TaMoO [P4/mmm, #123] was studied in r²SCAN, where its volume per atom equals 13 Å3/atom.

Experiment gives ZrGeO4 (I41/a) a volume of 10.41 Å³/atom (diffraction) and a bulk modulus of 238 GPa. ZrGeO4 [I41/a] was studied in AFQMC on the volume (with the RPA's size correction), where its AFQMC atomic volume equals 10.39 Å3/atom, its relative AFQMC correction to the equilibrium volume equals -0.9 % and its AFQMC bulk modulus equals 234 GPa.

MnTiN [P4/nmm, #129] (double counting: fixed, bands: pbesol, kelvin: 600) was studied in PBEsol+DMFT at 600 K with a fixed double counting, paramagnetic, where its band gap of the paramagnetic state from DMFT equals 0.0 eV, its maximum persistent local magnetic moment along one axis in the paramagnetic state (DMFT) equals 2.14 Bohr magnetons and its largest equal-time local moment ⟨m_z²⟩^(1/2) from dynamical mean-field theory (DMFT) equals 2.86 Bohr magnetons.

Gd2SnO5 [C2/m, #12] was studied in r2SCAN+rVV10, where its formation enthalpy equals -3.1 eV per atom.